Calculated properties

Calculations on CdCa2Sr (P4mm) with DFT-PBEsol yield a basal-plane ρλ of 18.68 10⁻¹⁶ Ω m², a ρλ along the c-axis of 17.56 10⁻¹⁶ Ω m², a Poisson's ratio (Voigt–Reuss–Hill average) of 0.268, a longitudinal wave velocity of the polycrystalline aggregate of 3.400 km s⁻¹, a transverse elastic wave velocity in the polycrystal of 1.915 km s⁻¹ and a Debye temperature derived from elastic moduli of 191.7 K.
With DFT (LDA), we obtain for PbIn2Br2I2 (C2/m) (remark: doubtful: it includes the strain energy of another functional's geometry) a formation enthalpy of -0.80 eV atom⁻¹.
Calculations on GaCuRhCa2 (Imm2) (at 1 gigapascals) with DFT-HSE06 yield a softest optical mode frequency at q = 0 (negative if unstable) of 105.0 cm^-1.
Calculations on BiF3 (Cmcm) with DFT-r2SCAN yield a formation enthalpy of -2.60 eV atom⁻¹. Experimentally, BiF3 (phase not stated) has a formation enthalpy of -900 kJ/mol (298 K).
Calculations on rutile GeO2 (P4_2/mnm) (uniaxial strain ∥ [110]: +1.6%) with DFT-HSE06 yield a theoretical min. direct gap of 3.592 eV. In the lab, unstrained GeO2 (rutile, P42/mnm) shows a band gap of 4.6 eV (single crystal, spectroscopic ellipsometry).
With DFT-HSE06, we obtain for Na3TeF (Pm-3m) (under biaxial strain of -2.4% in the (001) plane, other dimensions fixed) a softest optical mode frequency at q = 0 (negative if unstable) of 116.5 cm^-1.
With HSE03, we obtain for Pt5Co (P-62m) a volume of 14.9 Å³ per atom.
With DFT-HSE06, we obtain for WCuSe2 (P63mc) a theoretical E_gap of 0.00 eV.
With DFT-PBEsol, we obtain for FeMnNi (I4mm) (remark: doubtful) a softest optical mode frequency at q = 0 (negative if unstable) of 191.7 cm^-1.
With DFT-PBEsol, we obtain for GaRe5 (Cmmm) (+3% biaxial strain parallel to (100)) a softest optical mode frequency at q = 0 (negative if unstable) of 53.64 cm^-1.
Calculations on SnCoSi (P2_1/m) with HISS yield a DOS near EF (about ±0.2 eV) of 0.225 states/eV per atom.
With LAK, we obtain for CaNaAt3 (P6_3/mmc) (at 3 gigapascals) a theoretical min. direct gap of 1.855 eV.